## Pb4SSe2Te (I-42m, No. 121)
r2SCAN meta-GGA results
remark: doubtful
E_f: -0.39 eV/atom

## Hf2TiRu (P4/mmm), +0.75% biaxial strain in the (001) plane
TPSS results
mean atomic volume: 18.2 Å^3/atom

## Co5Cu2 (C2/m, No. 12)
SevenNet-0 (machine-learned potential) results
E_f: 0.11 eV/atom

## C17Fe5O16Pd (P-1, No. 2)
HSE06+D3 results
calculated Eg: 2.49 eV

## Hf4MgN8Zn3 (C2, No. 5)
DFT (PBEsol) results
remark: doubtful
directionally averaged hole effective mass (harmonic mean): 1.778 m0

## LaO4Sr (C2/m, No. 12), ordered C2/m structure with 54% unlike-atom pairs
HSE06 hybrid DFT results
remark: doubtful: it includes the strain energy of another functional's geometry
E_f: -2.23 eV/atom

## Al2GeSe (I-42d), -0.8% biaxial strain in the (001) plane
HSE06 hybrid DFT results
calculated Eg: 1.78 eV

## Pt2S6V (R-3, No. 148), collinear AFM, moments changing sign from one (0001) plane to the next
rVV10 results
maximum local spin moment: 1.216 Bohr magnetons
relative energy vs. FM start: 17.33 meV per V atom

## 2H-LiS2Ta (P6_3/mmc, No. 194), -0.5% strain applied along the [1-100] axis
r2SCAN meta-GGA results
remark: doubtful
average electron effective mass: 0.50 m0

## GeSi6Sn (I-4, No. 82)
r2SCAN meta-GGA results
mean atomic volume: 22.0 Å^3/atom

## Nb2W2CN2 (P1)
DFT-LDA results
remark: doubtful: it includes the strain energy of another functional's geometry
E_f: -0.83 eV/atom

## C7H9NO2S (P1, No. 1), pressure: 2 GPa
TASK results
remark: doubtful
directionally averaged hole effective mass (harmonic mean): 2.792 m0

## AcFeH6Li (P3m1, No. 156)
PET-OMat-S (machine-learned potential) results
elastic modulus C44: 17.21 GPa
Voigt-Reuss-Hill Poisson ratio ν_VRH: 0.322
longitudinal sound velocity vl (polycrystalline): 4.124 km/s
shear sound speed (polycrystalline): 2.115 km/s
Debye temperature ΘD from the average sound velocity: 328.5 K

## CuNi5Sb2 (R3m, No. 160), ordered R3m structure with 75% unlike-atom pairs
optPBE-vdW results
remark: doubtful: it includes the strain energy of another functional's geometry
E_f: 0.00 eV/atom

## body-centered tetragonal BN
SevenNet-l3i5 (machine-learned potential) results
mean atomic volume: 6.2 Å^3/atom
experiment: BN (F-43m): volume 5.91 Å³/atom (diffraction)

## GaNbO4 (P2/c)
r2SCAN meta-GGA results
mean atomic volume: 10.6 Å^3/atom
experiment: GaNbO4 (C2): volume 12.59 Å³/atom (diffraction)

## Pd8Sc (I4/mmm, No. 139)
mBEEF results
E_f: -0.44 eV/atom

## NiAs-type SV, pressure: 5 GPa
DFT (PBEsol) results
D(E) averaged from about 0.2 eV below to about 0.2 eV above EF: 0.679 states/eV per atom
mean Fermi velocity ⟨vF⟩: 3.940 10⁵ m/s

## Cd2Hg3S2Te3 (Cm, No. 8)
MGGAC results
average electron effective mass: 0.09 m0

## SrLaCu2Ga12 (I4/mmm)
r2SCAN meta-GGA results
D(E) averaged from about 0.4 eV below to about 0.4 eV above EF: 0.242 states/eV per atom

## CuInSb (I4mm, No. 107)
HSE06 hybrid DFT results
mean atomic volume: 21.6 Å^3/atom

## ScCoC2 (P4/nmm)
r2SCAN meta-GGA results
E_f: -0.42 eV/atom

## Rb2BaPb2Te4 (C2/m), on the lattice of Cs2BaPb2Te4
HSE06 hybrid DFT results
calculated Eg: 1.38 eV

## VSn4 (I-42m)
DFT (PBEsol) results
remark: doubtful
maximum local spin moment: 1.260 Bohr magnetons